Q: What does PBEsol give for pilsenite (Bi4Te3)?
A: The formation energy is -0.16 eV per atom.

Task: estimate the PET-OMat-S (machine-learned potential) result for rhombohedral ordered Sn0.5Ge0.3Si0.2 in #160.
Answer: elastic constant C44 23.74 GPa, Poisson's ratio (Hill average) 0.263 and Vickers hardness (empirical estimate) 3.910 GPa

Task: estimate the PBEsol result for trigonal ordered Cd0.5Zn0.5S in #156.
Answer: lattice constant a 3.938 Å, lattice constant c 6.531 Å, density 4.580 g/cm³, mean distance to the nearest neighbour 2.373 Å and shortest distance between two atoms 2.315 Å

Task: estimate the LDA result for orthorhombic Al3P2As(1 0 0) surface in #31 (t_film = 5.9 Å).
Answer: electron affinity 5.28 eV

Q: What does r2SCAN give for orthorhombic LaC2 in #69?
A: The lattice constant a is 5.590 Å, the lattice constant b is 5.594 Å, the lattice constant c is 6.575 Å, the density is 5.262 g/cm³, the mean distance to the nearest neighbour is 1.739 Å and the mean distance from C to its nearest neighbour is 1.287 Å.
In experiments on LaC2 (CaC2 type, I4/mmm), the density is 5290 kg/m³.

Task: estimate the MACE-MPA-0 (machine-learned potential) result for Sr2HfTiO6 in Fm-3m.
Answer: volume 13.2 Å³ per atom

Task: estimate the PBE+D4 result for MgCd4Se3Te2 in R3m.
Answer: computed smallest direct gap 0.394 eV

Task: estimate the PBE result for orthorhombic In2B in #58.
Answer: density of states within about 0.2 eV of the Fermi level 0.326 states/eV per atom

Task: estimate the LDA result for Bi2Te3 in R-3m.
Answer: computed band gap 0.15 eV
In the lab, it shows a band gap of 0.13 eV (298 K).

Task: estimate the MACE-MPA-0+D3(BJ) (machine-learned potential) result for monoclinic In5GaAs2P4 in #6.
Answer: formation energy -0.20 eV per atom

Task: estimate the r2SCAN result for face-centered cubic Li(0 0 1) surface (t_film = 17.2 Å).
Answer: work function 3.15 eV
As measured, Li (Im-3m) has a work function of 2.9 eV.

Q: What does PBE+D3(BJ) give for a nanosheet of orthorhombic ordered W0.5Mo0.5Se2 in #59 (1L)?
A: The ionization energy is 5.17 eV.

Task: estimate the r2SCAN result for monoclinic ordered Sn0.2Si0.7Ge0.1 in #8.
Answer: mean distance from Ge to its 4 nearest neighbours 2.426 Å and mean distance from Si to its 4 nearest neighbours 2.439 Å

Q: What does HSE06@PBE give for a nanosheet of hexagonal MoSSe in #186 (N = 3 layers)?
A: The computed smallest direct gap is 1.072 eV.

Q: What does PET-OMat-S (machine-learned potential) give for NiAs-type VP?
A: The formation energy is -0.84 eV per atom.
In the lab, it shows a formation enthalpy of -255.2 kJ/mol, or -1.322 eV/atom (298 K, relative to red phosphorus).

Task: estimate the PBEsol result for a nanosheet of 2H-LaBr2 (N = 4 layers).
Answer: density of states within about 0.2 eV of the Fermi level 1.456 states/eV per atom

Q: What does PBE give for the (110) surface of Ca3BN3 in P4/mmm (12.6 Å film)?
A: The surface energy is 0.58 J/m².

Q: What does PBEsol give for neutral Va_Zn (site 3 of 5) in trigonal MgCd2Zn5O8 in #156 (periodic cell with 48 atoms)?
A: The mean outward shift of the defect site's first shell of neighbours is 0.288 Å and the largest shift of a host atom is 0.300 Å.

Q: What does PBE give for neutral B_i in hexagonal TaAs in #187 (36-atom supercell, As-rich conditions) (remark: doubtful: it includes the strain energy of another functional's geometry)?
A: The formation energy is 2.31 eV.

Q: What does r2SCAN give for orthorhombic ZnTiO3(0 1 0) surface in #33 (t_film = 10.2 Å)?
A: The ionization energy is 6.95 eV.

Task: estimate the r2SCAN result for Fe_Nb in D0a NbNi3 (substituted fraction x = 1/8) (remark: doubtful: it includes the strain energy of another functional's geometry).
Answer: substitution energy 1.39 eV

Task: estimate the rev-vdW-DF2 result for monoclinic W3MoS5Te3 in #6.
Answer: formation energy -0.63 eV per atom

Q: What does PW91 give for orthorhombic MoNi3(1 0 0) surface in #59 (t_film = 8.5 Å)?
A: The density of states within about 0.2 eV of the Fermi level is 0.970 states/eV per atom.

Q: What does MACE-MPA-0 (machine-learned potential) give for B2 NiAl(1 1 0) surface (t_film = 12.2 Å)?
A: The surface energy is 1.57 J/m².

Task: estimate the r2SCAN result for Bi_Se (next to 3 Hg and 1 Zn) in trigonal ordered Hg0.5Zn0.5Se in #156 (substituted fraction x = 1/16) (remark: doubtful: the moment doesn't fit the electron count, so bands are partly filled on this k-mesh).
Answer: net spin moment of the cell 0.667 μB and largest spin moment on one atom 0.163 μB

Task: estimate the r2SCAN result for a neutral Pt vacancy in Pt3Ga7 in Im-3m (40-atom cell, Pt-rich).
Answer: formation energy 2.63 eV

Task: estimate the PBEsol result for h-BN-type MgO(11-20) surface (t_film = 8.8 Å).
Answer: ionization energy 5.34 eV
Measurements on MgO (Fm-3m) find an ionisation energy of 6.7 eV (MIES).

Task: estimate the LDA result for a nanosheet of alpha-SnO (N = 2 layers).
Answer: electron affinity 3.74 eV
Experiment gives SnO (P4/nmm) an electron affinity of 3.8 eV (printed film about 4 nm thick, UPS).

Q: What does r2SCAN give for tetragonal ordered InAs0.6Sb0.4(1 0 0) surface in #119 (t_film = 6.7 Å)?
A: The electron affinity is 4.39 eV.

Task: estimate the PET-MAD-S 1.6 (machine-learned potential) result for neutral Va_Bi in hexagonal TlBi2 in #191 (36-atom supercell, Bi-rich conditions).
Answer: formation energy 0.28 eV

Q: What does LDA (VWN) give for a nanosheet of rhombohedral BiSbTe2Se in #160 (N = 2 layers) (remark: doubtful: it includes the strain energy of another functional's geometry)?
A: The cleavage energy is 0.36 J/m².

Q: What does PBEsol give for Hg substituting for Na in NaI in I4/mmm (under -1.2% of biaxial strain in the (001) plane, 1 in 16)?
A: The net spin moment of the cell is 0.922 μB and the largest spin moment on one atom is 0.299 μB.